First-principles data

When GaInO3 (β-Ga2O3 type, C2/m) is measured, the band gap is 3.3 eV (approximate).
Task: estimate the G0W0@HSE06 result for hexagonal GaInO$_{3}$ (at the r2SCAN geometry).
Answer: calculated least direct gap 4.48 eV

Q: What does r²SCAN+D4 give for Ba2ZnWO6 (Fm-3m)?
A: The calculated least direct gap is 3.55 eV.

Experiment gives CuAlTe2 (I-42d) a band gap of 2.06 eV (approximate).
Q: What does AM05 give for chalcopyrite copper aluminum ditelluride?
A: The calculated least direct gap is 1.16 eV.

Q: What does DFT-HSE06 give for Tm2S3 (Ia-3) (on the r2SCAN structure) (remark: 4f levels left out)?
A: The calculated least direct gap is 3.19 eV.

As measured, BeSe (F-43m) has a smallest direct gap of 5.5 eV (zincblende, direct gap at zone centre).
Q: What does an optimally tuned hybrid with spin-orbit coupling give for zinc blende beryllium selenide (No. 216) (at the r2SCAN geometry)?
A: The calculated least direct gap is 6.01 eV.

Measurements on SrS (Fm-3m) find a smallest direct gap of 4.83 eV (NaCl structure, 2 K, at X).
Task: estimate the DD-RSH-CAM with spin-orbit coupling result for rock salt strontium sulfide (geometry: r2SCAN-rVV10).
Answer: calculated least direct gap 4.76 eV

Q: What does DFT-HSE06 give for Heusler SnHfRu$_{2}$ (No. 225)?
A: The calculated least direct gap is 0.40 eV.

Q: What does r²SCANh give for sperrylite (platinum diarsenide) (at the r2SCAN geometry)?
A: The calculated least direct gap is 1.48 eV.

As measured, CaAlSiN3 (orthorhombic, Cmc21) has a band gap of 4.91 eV.
Task: estimate the G0W0@r²SCAN result for CASN (CaAlSiN$_{3}$) (No. 9) (at the r2SCAN geometry).
Answer: calculated least direct gap 5.66 eV

Task: estimate the revPBE+D3 result for diaspore (aluminum oxyhydroxide) (No. 62).
Answer: calculated least direct gap 5.97 eV

As measured, Tl3PS4 (Pnma) has a band gap of 2.2 eV (from P K emission and absorption edges, error 0.3 eV, X-ray emission and absorption).
Task: estimate the DFT-HSE06 result for Tl3PS4 (Pnma).
Answer: calculated least direct gap 3.12 eV

Q: What does mBJ give for scheelite strontium tungstate (No. 88) (at the r2SCAN geometry)?
A: The calculated least direct gap is 5.53 eV.

Task: estimate the B3LYP result for Mg$_{7}$Si$_{4}$O$_{16}$H$_{2}$ (No. 5).
Answer: calculated least direct gap 6.73 eV

Q: What does SCAN give for molybdenum diiodide (MoI$_{2}$) (No. 64)?
A: The calculated least direct gap is 1.95 eV.

Task: estimate the AM05 result for marcasite-type osmium diphosphide.
Answer: calculated least direct gap 1.12 eV

Q: What does DD-RSH-CAM give for antifluorite potassium sulfide (geometry: r2SCAN-rVV10)?
A: The calculated least direct gap is 5.10 eV.

Task: estimate the HSE06 with spin-orbit coupling result for RuIn3 (P42/mnm) (on the r2SCAN structure).
Answer: calculated least direct gap 1.08 eV

Experiment gives Y2S3 (P21/m) a band gap of 2.58 eV (monoclinic).
Task: estimate the LAK result for delta-yttrium sulfide (No. 11).
Answer: calculated least direct gap 2.18 eV

Experiment gives SrHfO3 (Pnma) a band gap of 6.1 eV (film, spectroscopic ellipsometry).
Task: estimate the r²SCANh result for orthorhombic strontium hafnate (No. 62).
Answer: calculated least direct gap 5.67 eV

Experimentally, MnPS3 (C2/m) has an optical gap of 2.94 eV (with localised transitions between d levels at lower energies, at 5 K).
Task: estimate the HISS result for manganese phosphorus trisulfide (MnPS$_{3}$) (No. 12) (geometry: r2SCAN-rVV10).
Answer: calculated least direct gap 3.59 eV

Q: What does rev-vdW-DF2 give for lithium metasilicate (Li$_{2}$SiO$_{3}$) (No. 36)?
A: The calculated least direct gap is 5.54 eV.

As measured, CuAlS2 (I-42d) has a band gap of 3.5 eV (optical absorption and thermoreflectance).
Task: estimate the PBEsol-1/2 result for chalcopyrite copper aluminum disulfide (at the r2SCAN geometry).
Answer: calculated least direct gap 3.19 eV

Measurements on IrS2 (Pnma) find an optical gap of 0.9 eV (orthorhombic, polycrystal, p-type).
Q: What does HSE06 with spin-orbit coupling give for iridium disulfide (IrS$_{2}$) (No. 62) (at the r2SCAN geometry)?
A: The calculated least direct gap is 1.18 eV.

In the lab, AgSbO3 (Fd-3m) shows an optical gap of 2.3 eV (at room temperature, by spectroscopic ellipsometry, on a polished pressed pellet).
Q: What does HSE06+D3 give for silver antimonate (AgSbO$_{3}$) (No. 227)?
A: The calculated least direct gap is 2.28 eV.

Task: estimate the DFT-r2SCAN result for Cd$_{4}$As$_{2}$I$_{3}$ (No. 205).
Answer: calculated least direct gap 1.78 eV

Measurements on BaCrO4 (Pnma) find a band gap of 2.63 eV.
Task: estimate the DFT-PBEsol result for barium chromate (BaCrO$_{4}$) (No. 62).
Answer: calculated least direct gap 2.91 eV

Q: What does HISS give for the barium tin sulfide BaSn$_{2}$S$_{5}$ (No. 56) (geometry: r2SCAN-rVV10)?
A: The calculated least direct gap is 2.97 eV.

Task: estimate the HSEsol result for monoclinic copper(II) fluoride.
Answer: calculated least direct gap 4.73 eV

Experimentally, ZnSb2O6 (P42/mnm) has an optical gap of 3.38 eV (the weak onset of a forbidden direct transition, at an unstated temperature, from a Tauc plot, on a single crystal).
Task: estimate the G0W0@PBE result for ordoñezite (zinc antimonate) (at the r2SCAN geometry).
Answer: calculated least direct gap 2.90 eV

When Cs2CdGe3Se8 (P212121) is measured, the band gap is 2.49 eV (orthorhombic).
Task: estimate the DFT-HSE06 result for Cs2CdGe3Se8 (P212121).
Answer: calculated least direct gap 2.65 eV

Q: What does HSEsol give for perovskite potassium zinc fluoride?
A: The calculated least direct gap is 8.08 eV.

Task: estimate the r²SCAN, corrected for spin-orbit coupling result for Ba(IO$_{3}$)$_{2}$·H$_{2}$O (No. 15).
Answer: calculated least direct gap 4.26 eV